{"compound": "AlCr3O4Cl4", "system": "freestanding sheet", "method": "DFT (LDA)", "EA [eV]": 5.0}
{"compound": "wurtzite CdTe", "system": "(11-20) facet, d_slab = 9.2 Å", "method": "HSE03", "EA [eV]": 3.5, "measured": "CdTe (F-43m): electron affinity = 4.28 eV (p-type)"}
{"compound": "4H-SiC", "system": "(10-10) facet, 10.7 Å slab, dangling bonds saturated with H", "method": "DFT-PBEsol", "EA [eV]": 2.5}
{"compound": "SnLi2F6", "space_group": "No. 162", "system": "(10-10) facet, d_slab = 17.5 Å", "method": "DFT-PBEsol", "EA [eV]": 3.4}
{"compound": "TiGe2O6", "space_group": "C2", "system": "(001) surface, 11.6 Å film", "method": "DFT-HSE06", "EA [eV]": 4.2}
{"compound": "Mo2ZrO8", "space_group": "No. 164", "system": "freestanding sheet, thickness 1 layer", "method": "PBE+D3(BJ)", "EA [eV]": 5.6}
{"compound": "ordered In0.5Al0.5As0.5Sb0.5", "space_group": "No. 160", "system": "(11-20) facet, d_slab = 6.6 Å", "method": "DFT-PBE", "EA [eV]": 4.6}
{"compound": "BaMg2P2", "space_group": "P-3m1", "system": "(11-20) surface, 8.8 Å film", "method": "PBE+D4", "EA [eV]": 2.7}
{"compound": "ZnO", "space_group": "No. 136", "system": "(100) facet, d_slab = 5.5 Å", "method": "DFT-r2SCAN", "EA [eV]": 3.6, "measured": "ZnO (P63mc): electron affinity = 4.5 eV"}
{"compound": "ordered CdI1.5Cl0.5", "space_group": "No. 166", "system": "freestanding sheet, 2-layer-thick film", "method": "optB86b-vdW", "EA [eV]": 4.4}
{"compound": "SrTe", "system": "(001) thin film, ≈13 Å thick, Sr → Sn substitution at the outermost Sr sites", "method": "LAK", "EA [eV]": 3.8}
{"compound": "AlIn2P3", "space_group": "No. 9", "system": "(010) facet, d_slab = 6.1 Å", "method": "DFT-PBEsol", "EA [eV]": 4.9}
{"compound": "tetragonal ZrO2", "system": "(100) facet, d_slab = 3.6 Å", "method": "DFT-HSE06", "EA [eV]": 2.2, "measured": "ZrO2 (phase not stated): electron affinity = 2.5 eV"}
{"compound": "HfSiC2", "space_group": "No. 156", "system": "(11-20) facet, d_slab = 10.1 Å", "method": "PW91", "EA [eV]": 2.5}
{"compound": "As2Se3", "space_group": "No. 12", "system": "freestanding sheet, thickness 1 layer", "method": "PBEsol+D3", "EA [eV]": 4.3}
{"compound": "zinc-blende ZnS", "space_group": "No. 216", "system": "(110) facet, d_slab = 9.5 Å", "method": "HSE06@PBE", "EA [eV]": 3.2, "measured": "electron affinity = 3.8 eV ((110) face, photoemission ionisation energy minus band gap)"}
{"compound": "Al2NP", "space_group": "P3m1", "system": "(11-20) surface, 7.0 Å film", "method": "DFT-PBEsol", "EA [eV]": 3.9}
{"compound": "ordered Ge0.5Si0.5O2", "space_group": "No. 65", "system": "(010) facet, d_slab = 6.1 Å", "method": "HSE06@PBE", "EA [eV]": 4.8}
{"compound": "ordered Sc0.6Ga0.4N", "space_group": "No. 139", "system": "(110) facet, d_slab = 6.6 Å", "method": "DFT-PBEsol", "EA [eV]": 3.1}
{"compound": "ordered Cd0.5Zn0.5Te", "space_group": "No. 160", "system": "(11-20) facet, d_slab = 9.0 Å", "method": "r²SCAN+D3(BJ)", "EA [eV]": 3.6}
{"compound": "ordered Mg0.5Cd0.5Te", "space_group": "No. 156", "system": "(11-20) facet, d_slab = 6.8 Å", "method": "DFT-PBE", "EA [eV]": 3.0}
{"compound": "Ga2InAs3", "space_group": "No. 119", "system": "(100) facet, d_slab = 10.4 Å", "method": "rVV10", "EA [eV]": 4.5}
{"compound": "Ge2CO2", "space_group": "I-4m2", "system": "sheet, 5 layers", "method": "PBE+D3(BJ)", "EA [eV]": 6.0}
{"compound": "ordered Cd0.5Hg0.5S0.5Te0.5", "space_group": "No. 160", "system": "(11-20) facet, d_slab = 8.7 Å", "method": "PW91", "EA [eV]": 4.3}
{"compound": "rutile GeO2", "space_group": "P42/mnm", "system": "(001) surface, 4.3 Å film", "method": "revTPSS", "EA [eV]": 6.0}
{"compound": "ordered Sn0.5Ge0.5Se0.5Te0.5", "space_group": "No. 8", "system": "(010) facet, d_slab = 6.3 Å", "method": "DFT-PBEsol", "EA [eV]": 4.2}
{"compound": "Bi3SbTe6", "system": "freestanding sheet", "method": "DFT-PBEsol", "remark": "doubtful", "EA [eV]": 4.6}
{"compound": "Al2GaPAs2", "space_group": "No. 156", "system": "(11-20) facet, d_slab = 5.9 Å", "method": "DFT-PBEsol", "EA [eV]": 5.1}
{"compound": "InS", "space_group": "No. 194", "system": "freestanding sheet, thickness 1 layer", "method": "PBE+D3(BJ)", "EA [eV]": 4.5}
{"compound": "tetragonal γ-AlLiO2", "system": "(001) facet, d_slab = 11.0 Å", "method": "PBE0@PBE", "EA [eV]": 1.7}
{"compound": "ordered Sc0.6In0.4N", "space_group": "No. 139", "system": "(110) facet, d_slab = 9.1 Å", "method": "DFT-PBEsol", "EA [eV]": 3.4}
{"compound": "BN", "space_group": "No. 42", "system": "freestanding sheet, 3-layer-thick film", "method": "rev-vdW-DF2", "EA [eV]": 2.1, "measured": "BN (cubic, F-43m): electron affinity = -0.3 eV"}